CO2 (carbon dioxide) [P42/mnm], under 2 GPa by PET-MAD-S 1.6+D3(BJ) (machine-learned potential) (remark: without LO-TO splitting) => highest-frequency Γ mode without LO–TO splitting 2291 1/cm [expt.: CO2 (alpha-CO2 (cubic), Pa-3): highest zone-centre phonon = 2344 cm⁻¹ (film, 65 K, infrared transmission spectroscopy)]
ordered Ge2.5Sn0.5N4 [R-3m] by DFT (r2SCAN) (remark: without LO-TO splitting) => highest-frequency Γ mode without LO–TO splitting 828 1/cm
ZrPd3Au2 [Cmmm] by DFT-PBEsol (remark: without LO-TO splitting) => highest-frequency Γ mode without LO–TO splitting 201 1/cm
TiRu2Ge [Fm-3m] by DFT-PBEsol (remark: without LO-TO splitting) => highest-frequency Γ mode without LO–TO splitting 246 1/cm
InHgBi2Sb2 [Pm] by DFT (r2SCAN) (remark: without LO-TO splitting) => highest-frequency Γ mode without LO–TO splitting 121 1/cm
MnAu2 [Immm], on the lattice of MnPt2 by DFT (r2SCAN) (remark: without LO-TO splitting) => highest-frequency Γ mode without LO–TO splitting 232 1/cm
L12 Ni3Sn [Pm-3m], +3% (001) biaxial strain, out-of-plane dimension fixed by DFT (r2SCAN) (remark: without LO-TO splitting) => highest-frequency Γ mode without LO–TO splitting 230 1/cm
In3WTe2 [I4/mmm] by hybrid DFT (HSE06) (remark: without LO-TO splitting) => highest-frequency Γ mode without LO–TO splitting 248 1/cm
CdTiSeO6 [P312] by MACE-MPA-0 (machine-learned potential) (remark: without LO-TO splitting) => highest-frequency Γ mode without LO–TO splitting 655 1/cm
ScSbSeTe2 [C2/m] by r2SCAN+D3(BJ) (remark: without LO-TO splitting) => highest-frequency Γ mode without LO–TO splitting 255 1/cm
CoAl4 [R-3m] by DFT-PBEsol (remark: without LO-TO splitting) => highest-frequency Γ mode without LO–TO splitting 355 1/cm
CuHg2InTe4 [Cm], +2.4% (010) biaxial strain by DFT (r2SCAN) (remark: without LO-TO splitting) => highest-frequency Γ mode without LO–TO splitting 161 1/cm
ordered Cd0.5Hg0.5Se [R3m] by vdW-DF2 (remark: without LO-TO splitting) => highest-frequency Γ mode without LO–TO splitting 163 1/cm
In3Al3Sb2As4 [P3m1], at 2 GPa by DFT-PBEsol (remark: without LO-TO splitting) => highest-frequency Γ mode without LO–TO splitting 374 1/cm
ZnSnF6 [R-3] by DFT-PBEsol (remark: without LO-TO splitting) => highest-frequency Γ mode without LO–TO splitting 596 1/cm
ordered RbCl0.25Br0.75 [Pm-3m], under uniaxial strain of +2.4% in the [110] direction by DFT (r2SCAN) (remark: without LO-TO splitting) => highest-frequency Γ mode without LO–TO splitting 100 1/cm
KNa2Ag3SbP [R3m] by PET-OMAD-S (machine-learned potential) (remark: without LO-TO splitting) => highest-frequency Γ mode without LO–TO splitting 313 1/cm
pyrite-type palladium diselenide, under 16 GPa by SG4 (remark: without LO-TO splitting) => highest-frequency Γ mode without LO–TO splitting 259 1/cm [expt.: PdSe2 (orthorhombic puckered pentagonal layered, Pbca) at ambient pressure: highest zone-centre phonon = 271.5 cm⁻¹ (300 K, Raman)]
FePtP [P4/nmm] by DFT-PBEsol (remark: without LO-TO splitting) => highest-frequency Γ mode without LO–TO splitting 477 1/cm
CdHgTe2 [Pmn21], at 1 GPa by PET-OMat-S (machine-learned potential) (remark: without LO-TO splitting) => highest-frequency Γ mode without LO–TO splitting 145 1/cm
Hf2Zn2Sn [Cmmm] by DFT-PBEsol (remark: without LO-TO splitting) => highest-frequency Γ mode without LO–TO splitting 256 1/cm
RbBaBi [P63/mmc] by DFT-PBEsol (remark: without LO-TO splitting) => highest-frequency Γ mode without LO–TO splitting 92 1/cm
BC8 silicon, under 8 GPa by PET-OMAD-S (machine-learned potential) (remark: without LO-TO splitting) => highest-frequency Γ mode without LO–TO splitting 525 1/cm [expt.: Si (diamond cubic, Fd-3m) at ambient pressure: highest zone-centre phonon = 520 cm⁻¹ (single crystal, micro-Raman)]
Sc2N [P63mc] by MACE-MPA-0 (machine-learned potential) (remark: without LO-TO splitting) => highest-frequency Γ mode without LO–TO splitting 420 1/cm
Sc3In2Al2N7 [R-3m] by DFT-PBEsol (remark: without LO-TO splitting) => highest-frequency Γ mode without LO–TO splitting 689 1/cm
BaCd2O3 [Immm] by Hartree-Fock+SOC (remark: without LO-TO splitting) => highest-frequency Γ mode without LO–TO splitting 437 1/cm
CoPd7 [Fm-3m] by DFT-PBEsol (remark: without LO-TO splitting) => highest-frequency Γ mode without LO–TO splitting 249 1/cm
CdN6 [C2] by DFT (r2SCAN) (remark: without LO-TO splitting) => highest-frequency Γ mode without LO–TO splitting 2187 1/cm
Zr2IrNi3 [R-3m] by DFT-PBEsol (remark: without LO-TO splitting) => highest-frequency Γ mode without LO–TO splitting 333 1/cm
BaAgAu2Zn [I-4m2] by MACE-MPA-0 (machine-learned potential) (remark: without LO-TO splitting) => highest-frequency Γ mode without LO–TO splitting 117 1/cm
Ba2OBrI [C2/m] by r2SCAN+D4 (remark: without LO-TO splitting) => highest-frequency Γ mode without LO–TO splitting 408 1/cm
ZnInAlSe3Te [P1] by DFT (r2SCAN) (remark: without LO-TO splitting) => highest-frequency Γ mode without LO–TO splitting 352 1/cm